{"compound": "BiTi6Sb", "space_group": "P-4m2", "method": "GGA-PBE", "volume [Å³/atom]": 18.2}
{"compound": "TaOI2", "space_group": "C2/m", "method": "HSE06+D3", "volume [Å³/atom]": 25.6, "experimental value": "volume = 26.61 Å³/atom (293 K, diffraction)"}
{"compound": "Ni7Sr3Li2", "space_group": "R-3m", "system": "nonmagnetic calculation", "method": "r²SCAN", "volume [Å³/atom]": 15.9}
{"compound": "Zr2CaCN2", "space_group": "P-3m1", "method": "r²SCAN", "volume [Å³/atom]": 13.2}
{"compound": "Ni3Co3Hf2Si4", "space_group": "P6/mmm", "method": "r²SCAN", "volume [Å³/atom]": 12.6}
{"compound": "FeCsF4", "space_group": "I4_1/a", "method": "r2SCAN+U", "volume [Å³/atom]": 20.4}
{"compound": "Cr2MnO6", "space_group": "P2_1/c", "method": "r2SCAN+U", "volume [Å³/atom]": 9.4}
{"compound": "KMoSe2", "space_group": "Cmmm", "method": "r²SCAN", "volume [Å³/atom]": 27.9}
{"compound": "LiAgO2", "space_group": "C2/m", "method": "GGA-PBEsol", "volume [Å³/atom]": 10.8}
{"compound": "InCo2Y2", "space_group": "Cmmm", "method": "r²SCAN", "volume [Å³/atom]": 21.1}
{"compound": "Be6Ni7P2", "space_group": "R-3m", "method": "r²SCAN", "volume [Å³/atom]": 9.5}
{"compound": "W4LaCaSi4C2", "space_group": "P4/mmm", "method": "r²SCAN", "volume [Å³/atom]": 16.1}
{"compound": "spinel Co2CuSe4", "method": "r2SCAN+rVV10", "volume [Å³/atom]": 17.4}
{"compound": "CrScF5", "space_group": "P2_1/m", "method": "r2SCAN+U+rVV10", "volume [Å³/atom]": 14.6}
{"compound": "Zn2Sr3Li2P4", "space_group": "P-3m1", "method": "r2SCANh", "volume [Å³/atom]": 21.4}
{"compound": "chalcopyrite LiInTe2", "space_group": "I-42d", "method": "GGA-PBE", "volume [Å³/atom]": 34.1}
{"compound": "orthorhombic SrH2", "method": "GGA-PBE", "volume [Å³/atom]": 14.9, "experimental value": "volume = 14.93 Å³/atom (293 K, diffraction)"}
{"compound": "LaNi2Ga2", "space_group": "I4/mmm", "method": "DFT-LDA", "volume [Å³/atom]": 16.6}
{"compound": "Th2S3-type Ti2O3", "space_group": "Pnma", "method": "r2SCAN+U", "volume [Å³/atom]": 9.2, "experimental value": "Ti2O3 (R-3c): volume = 10.53 Å³/atom (diffraction)"}
{"compound": "Rb2PbCl6", "space_group": "Fm-3m", "method": "r2SCAN+rVV10", "volume [Å³/atom]": 28.9, "experimental value": "volume = 29.63 Å³/atom (diffraction)"}
{"compound": "CoGd6Te2", "space_group": "P-62m", "method": "r²SCAN", "volume [Å³/atom]": 27.5}
{"compound": "ordered Ga0.5Al0.5Te", "space_group": "Cm", "method": "r2SCAN+rVV10", "volume [Å³/atom]": 31.0}
{"compound": "Mg16LaLi12", "space_group": "I-43m", "method": "r²SCAN", "volume [Å³/atom]": 22.3}
{"compound": "thiospinel Ti2LiS4", "method": "GGA-PBE", "volume [Å³/atom]": 18.8}